Ca2Ti2SnO8 [C2/m], -1.5% uniaxial strain along [001]
functional: DFT (r2SCAN)
remark: doubtful
effective mass of electrons: 2.31 m_0

GeRhF6 [R-3]
functional: DFT (PBEsol)
density of states within about 0.2 eV of the Fermi energy: 0.388 states/eV per atom
spin polarization near EF: 97.77 %
maximum local spin moment: 0.674 Bohr magnetons

Sc6O6SeS2 [P-31m]
functional: MACE-MPA-0 (machine-learned potential)
average volume per atom: 14.1 Å^3/atom

Pt3Ni4 [C2/m]
functional: PBEsol+DMFT
largest screened d-shell local moment in the paramagnetic phase: 0.348 Bohr magnetons
maximum equal-time d-shell moment: 1.064 Bohr magnetons
quasi-particle mass in units of the bare band mass: 1.796

PtSnMoSe6 [P3m1]
functional: vdW-DF-C09
density of states within about 0.2 eV of the Fermi energy: 0.223 states/eV per atom

Ba2Sr2Se3Te [Pmmm]
functional: hybrid DFT (HSE06)
average volume per atom: 35.6 Å^3/atom

Cr7Te8 [C2/m]
functional: DFT (r2SCAN)
remark: doubtful: it includes the strain energy of another functional's geometry
formation energy: -0.38 eV atom⁻¹

Ta2VO6 [P4_2/mnm], -1% equibiaxial strain in (100)
functional: mBEEF
remark: not the ground state
magnetic moment per atom: 0.33 Bohr magnetons per atom

Ti5Mg4 [I4/mmm]
functional: MACE-MPA-0 (machine-learned potential)
remark: without LO-TO splitting
highest optical phonon frequency at Γ: 262 cm⁻¹

Pd5Ag2Te [I4mm], under uniaxial strain of +2.4% in the [001] direction
functional: DFT (PBEsol)
density of states within about 0.2 eV of the Fermi energy: 0.513 states/eV per atom
E_strained − E_unstrained: 1.931 meV atom⁻¹
axial stress under uniaxial loading (tensile positive): 1.425 GPa

Ag2HgGeSe2Te2 [P1]
functional: hybrid DFT (HSE06)
calculated Eg: 0.40 eV

CuAu-ordered Ga2PAs, -1% equibiaxial strain in (001)
functional: HSE06@PBE
calculated Eg: 1.75 eV
lab value: unstrained Ga2PAs (alloy, F-43m): band gap 2.0 eV (300 K)

MnAu3Cd [P2_1/m]
functional: DFT (r2SCAN)
density of states within about 0.2 eV of the Fermi energy: 0.327 states/eV per atom
spin polarization near EF: -16.72 %
maximum local spin moment: 4.353 Bohr magnetons

Ge2S3Se [Pm], cell parameters taken from Hf2S3Se
functional: HSE06+D3(BJ)
calculated minimum vertical band gap: 1.206 eV

HfFe4Ag [F-43m]
functional: hybrid DFT (HSE06)
average volume per atom: 14.8 Å^3/atom

Cu2GeSeTe2 [Cmc2_1]
functional: DFT (r2SCAN)
lattice parameter a: 12.44 angstrom
cell parameter along the b axis: 7.090 angstrom
cell length c: 6.809 angstrom
density: 5.903 g/cm3
mean nearest-neighbour distance: 2.468 angstrom